Computed values

## Co2Cu5Ni (space group P2/m)
DFT-PBEsol results
formation energy referenced to the R3̄m phases of CoNi₃ and CoCu₃: 19.08 meV atom⁻¹
Poisson's ratio (Voigt–Reuss–Hill average): 0.322
polycrystalline P-wave velocity: 5.589 km s⁻¹
polycrystalline transverse sound velocity: 2.861 km s⁻¹
Debye temperature from elastic constants: 429.9 K

## hexagonal TlY₂CsSe₄ (space group P6̄m2), uniaxially strained by +0.5% along [0001]
optB88-vdW results
atomic volume: 31 Å³/atom

## NaAg2InCl6 (space group R3)
DFT-PBEsol results
atomic volume: 24 Å³/atom

## tetragonal V₂YLaO₈ (space group I4̄)
DFT-HSE06 results
atomic volume: 13 Å³/atom

## monoclinic SnSc₂SeS₃ (space group Cm)
DFT-r2SCAN results
formation energy per atom: -1.6 eV/atom

## hcp Al (space group P6₃/mmc), uniaxially strained by -1.6% along [0001]
vdW-DF3-opt1 results
atomic volume: 16 Å³/atom
experimental value: unstrained Al (Fm-3m): volume 16.60 Å³/atom (diffraction)

## orthorhombic Cu₅Cr (space group Cmmm)
DFT-PBEsol results
remark: not the ground state
wavenumber of the lowest-lying optical phonon at the Brillouin zone centre (negative if imaginary): 158.4 cm⁻¹

## tetragonal GeS₂ (space group P4₂/nmc)
rev-vdW-DF2 results
formation energy per atom: -0.4 eV/atom
experimental value: GeS2 (P21/c): formation enthalpy -125 kJ/mol (at 298 K, by fluorine bomb calorimetry)

## tetragonal AgK₂PO₄ (space group I4̄2m)
DFT-r2SCAN results
formation energy per atom: -1.9 eV/atom

## orthorhombic ZnLa₂Si (space group Amm2)
BEEF-vdW results
density of states N(E) averaged over approximately EF ± 0.2 eV: 0.963 states/eV per atom
average Fermi velocity: 2.125 10⁵ m/s

## tetragonal Bi₂Sr₂Ba₂O (space group I4/mmm)
MACE-MPA-0 (machine-learned potential) results
atomic volume: 36 Å³/atom

## cubic Al₄Pt₄V₃Ta (space group P4̄3m)
HISS results
atomic volume: 17 Å³/atom

## rhombohedral SnCdO₃, uniaxially strained by +1.5% along [112̄0]
DFT-PBEsol results
remark: without LO-TO splitting
highest-frequency Γ mode without LO–TO splitting: 592 cm⁻¹

## Al4As3Bi (space group P-43m)
DFT-r2SCAN results
ρ_calc: 4.503 g/cm3
mean nearest-neighbour (NN) spacing: 2.513 Å
lattice constant a: 5.845 Å
mean distance between the aluminum site and the 4 closest atoms: 2.533 Å

## tetragonal K₂RbAgOI₂ (space group I4mm)
DFT-r2SCAN results
formation energy per atom: -1.3 eV/atom

## cubic InIrHfMg (space group F4̄3m)
DFT-r2SCAN results
wavenumber of the lowest-lying optical phonon at the Brillouin zone centre (negative if imaginary): 124.4 cm⁻¹
mean electronic dielectric constant ε∞: 17.64
long-wavelength index of refraction (isotropic average): 4.201
extraordinary minus ordinary refractive index: 0.000

## CsCl-type CoSi (space group Pm-3m), -2.25% biaxial strain in the (001) plane
WC results
magnetization M: 0.2 μ_B/atom

## orthorhombic AgAuNb (space group Cmme)
DFT-PBEsol results
density of states N(E) averaged over approximately EF ± 0.2 eV: 0.377 states/eV per atom
Voigt–Reuss–Hill shear modulus: 24.53 GPa
aggregate Young's modulus Y (VRH): 70.01 GPa
Poisson's ratio (Voigt–Reuss–Hill average): 0.427
polycrystalline P-wave velocity: 3.851 km s⁻¹
polycrystalline transverse sound velocity: 1.375 km s⁻¹

## antifluorite SnCa₂, uniaxially strained by -1% along [001]
BLYP+D3 results
atomic volume: 34 Å³/atom

## monoclinic ordered ZnTe₀.₇₅Se₀.₂₅ (space group Cm)
DFT-r2SCAN results
remark: doubtful: this method may have relaxed the cell to another structure than the given one
atomic volume: 31 Å³/atom

## TaIr5 (space group Cmmm), +1.5% biaxial strain in the (001) plane
mBEEF results
atomic volume: 14 Å³/atom

## CaAl2S4 (space group R-3m)
vdW-DF3-opt2 results
atomic volume: 22 Å³/atom

## tetragonal FeWV₂Ta₂ (space group P4mm)
DFT-PBEsol results
formation energy per atom: -0.1 eV/atom

## tetragonal InAgTe₂ (space group I4̄2m), biaxially strained by +1% in the (110) plane
GW (G0W0@r2SCAN) results
calculated Eg (direct): 1.836 eV
experimental value: unstrained InAgTe2 (I-42d): smallest direct gap 1.12 eV (300 K, absorption)